Compound & Space group & System & Method & Result & observed \\
\hline
orthorhombic P & Cmce, #64 & (010) biaxial strain, ε$_∥$ = +1%, ε$_⊥$ = 0 & DFT-LDA & lowest optical phonon at the zone centre (negative if imaginary) 75.67 cm⁻¹ & - \\
LiLuO2 & R-3m & - & GGA-PBE & lowest optical phonon at the zone centre (negative if imaginary) 72.26 cm⁻¹ & - \\
rhombohedral Sn$_2$Nb$_3$Ta$_3$ & R32, #155 & - & MACE-MPA-0 (machine-learned potential) & lowest optical phonon at the zone centre (negative if imaginary) 60.78 cm⁻¹ & - \\
trigonal K$_3$Cl$_2$Br & P$\bar{3}$m1, #164 & (0001) plane strained biaxially by +2% & GGA-PBE & lowest optical phonon at the zone centre (negative if imaginary) 75.44 cm⁻¹ & - \\
rhombohedral AlInCdO$_4$ & R3m, #160 & ε_[0001] = -1.5%, uniaxial & MACE-MPA-0 (machine-learned potential) & lowest optical phonon at the zone centre (negative if imaginary) 71.89 cm⁻¹ & - \\
RuCoNi & P3m1 & - & MACE-MPA-0 (machine-learned potential) & lowest optical phonon at the zone centre (negative if imaginary) 105.2 cm⁻¹ & - \\
WZ AlAs & - & (0001) plane strained biaxially by +3% & DFT-LDA & lowest optical phonon at the zone centre (negative if imaginary) 69.27 cm⁻¹ & - \\
monoclinic CoMgTe$_4$ & P2$_1$/c, #14 & - & SevenNet-0 (machine-learned potential) & lowest optical phonon at the zone centre (negative if imaginary) 38.60 cm⁻¹ & - \\
Ga2TeSe & - & sheet, +1% uniaxial strain in its plane, at right angles to a shortest lattice vector & r²SCAN & lowest optical phonon at the zone centre (negative if imaginary) 45.87 cm⁻¹ & - \\
YbMg2Sb2 & P-3m1 & +0.75% isotropic strain within the (0001) plane & GGA-PBEsol & lowest optical phonon at the zone centre (negative if imaginary) 79.03 cm⁻¹ & - \\
orthorhombic TiZrCa$_2$O$_6$ & Amm2, #38 & - & GGA-PBEsol & lowest optical phonon at the zone centre (negative if imaginary) -58.01 cm⁻¹; mean electronic relative permittivity 4.743 & - \\
tetragonal ScMg$_2$PO$_2$ & I4/mmm, #139 & - & SevenNet-l3i5 (machine-learned potential) & lowest optical phonon at the zone centre (negative if imaginary) -109.2 cm⁻¹ & - \\
trigonal PtCo$_2$Fe$_3$ & P$\bar{3}$m1, #164 & - & MACE-MPA-0 (machine-learned potential) & lowest optical phonon at the zone centre (negative if imaginary) 118.6 cm⁻¹ & - \\
cubic diamond (C) & - & uniaxially strained by +4.5% along [001], zero transverse strain & GGA-PBEsol & lowest optical phonon at the zone centre (negative if imaginary) 1225 cm⁻¹; mean electronic relative permittivity 5.886; long-wavelength refractive index (mean over directions) 2.426; birefringence (extraordinary less ordinary index) 0.106 & unstrained C (diamond, Fd-3m): electronic permittivity 5.76, refractive index 2.42 (at 514.5 nm); unstrained C (graphite, P63/mmc): size of the birefringence 0.5 (single crystal) \\
trigonal B$_2$AlAsSb$_2$ & P3m1, #156 & - & PET-OMat-S (machine-learned potential) & lowest optical phonon at the zone centre (negative if imaginary) 74.86 cm⁻¹ & - \\
monoclinic ZrHfO$_4$ & Pc, #7 & (010) plane strained biaxially by -0.5% & r²SCAN & lowest optical phonon at the zone centre (negative if imaginary) 119.5 cm⁻¹; mean electronic relative permittivity 4.710; long-wavelength refractive index (mean over directions) 2.170 & - \\
hexagonal KAs$_4$O$_6$I & P6/mmm, #191 & - & r²SCAN & lowest optical phonon at the zone centre (negative if imaginary) 41.40 cm⁻¹ & - \\
Ag2H6SeSO10 & P1 & - & r²SCAN & lowest optical phonon at the zone centre (negative if imaginary) 38.51 cm⁻¹; mean electronic relative permittivity 2.676; long-wavelength refractive index (mean over directions) 1.636 & - \\
CoNiSn & P3m1 & - & PET-OMat-S (machine-learned potential) & lowest optical phonon at the zone centre (negative if imaginary) 58.13 cm⁻¹ & - \\
Mg4ZnSe5 & I4/m & - & MACE-MPA-0 (machine-learned potential) & lowest optical phonon at the zone centre (negative if imaginary) -28.11 cm⁻¹ & - \\
monoclinic Lu$_2$PCl$_2$Br & P2/m, #10 & - & PBE+D3(BJ) & lowest optical phonon at the zone centre (negative if imaginary) -52.88 cm⁻¹ & - \\
rhombohedral GaIn$_2$ScO$_6$ & R3, #146 & (0001) plane strained biaxially by -2.4% & SevenNet-l3i5 (machine-learned potential) & lowest optical phonon at the zone centre (negative if imaginary) 132.3 cm⁻¹ & - \\
Ti3Nb3C4 & P3m1 & - & MACE-MPA-0 (machine-learned potential) & lowest optical phonon at the zone centre (negative if imaginary) -76.20 cm⁻¹ & - \\
cubic Ta$_2$Hf & Fd$\bar{3}$m, #227 & - & PET-MAD-S 1.6 (machine-learned potential) & lowest optical phonon at the zone centre (negative if imaginary) 95.83 cm⁻¹ & - \\
InAl2Sb3 & P3m1 & - & GGA-PBE & lowest optical phonon at the zone centre (negative if imaginary) 37.31 cm⁻¹ & - \\
cubic AlLiH$_4$ & P$\bar{4}$3m, #215 & (110) plane strained biaxially by -0.75% & GGA-PBEsol & lowest optical phonon at the zone centre (negative if imaginary) 238.3 cm⁻¹; mean electronic relative permittivity 3.400 & - \\
CaBiS2F & P4/nmm & on the lattice of SrBiS2F & PBE+D3(BJ) & lowest optical phonon at the zone centre (negative if imaginary) -58.06 cm⁻¹ & - \\
tetragonal HfCuPbO$_4$ & I4mm, #107 & - & MACE-MPA-0 (machine-learned potential) & lowest optical phonon at the zone centre (negative if imaginary) 47.46 cm⁻¹ & - \\
trigonal CaSr$_2$O$_3$ & P$\bar{3}$m1, #164 & (0001) plane strained biaxially by +1.2% & GGA-PBE & lowest optical phonon at the zone centre (negative if imaginary) 91.84 cm⁻¹; mean electronic relative permittivity 3.812; long-wavelength refractive index (mean over directions) 1.952; birefringence (extraordinary less ordinary index) -0.008 & - \\
orthorhombic Ti$_7$ZrSi$_8$ & Pmmm, #47 & - & MACE-MPA-0 (machine-learned potential) & lowest optical phonon at the zone centre (negative if imaginary) -56.89 cm⁻¹ & - \\
L10 NiFe & P4/mmm & - & CHGNet 0.3.0 (machine-learned potential) & lowest optical phonon at the zone centre (negative if imaginary) 128.8 cm⁻¹ & - \\
tetragonal TiZrPb$_2$O$_6$ & P4mm, #99 & ε_[110] = -2%, uniaxial & GGA-PBEsol & lowest optical phonon at the zone centre (negative if imaginary) 36.07 cm⁻¹; mean electronic relative permittivity 6.664; long-wavelength refractive index (mean over directions) 2.581 & PbZr0.5Ti0.5O3 (alloy, P4mm): refractive index 2.54 (film, ellipsometry at 633 nm); PbZr0.5Ti0.5O3 (perovskite, P4mm): electronic permittivity 5.64 (film, spectroscopic ellipsometry) \\